* tetragonal AgRuWTi (No. 99): r²SCAN enthalpy of formation 0.04 eV per atom
* zinc-blende indium monophosphide (No. 216), biaxially strained by +1% in the (111) plane: PW91 computed lowest direct band-gap energy E_dir 0.289 eV [measured: unstrained InP (F-43m): band gap 1.3 eV (300 K)]
* Cu2Al3 (P-3m1), +2% biaxial strain in the (0001) plane, other dimensions held: PBEsol density of states within about 0.2 eV of the Fermi energy 0.280 states/eV per atom, orientationally averaged unscreened plasma frequency 6.146 eV, in-plane Drude plasma frequency 6.392 eV, bare c-axis plasma frequency ωp,c 5.622 eV, direction-averaged ρλ 12.30 10⁻¹⁶ Ω m², basal-plane ρλ 11.55 10⁻¹⁶ Ω m²
* hexagonal diamond elemental silicon, biaxially strained by -1.5% in the (10-10) plane: WC cell volume per atom 19.9 Å^3/atom [measured: unstrained Si (Fd-3m): volume 20.02 Å³/atom (diffraction)]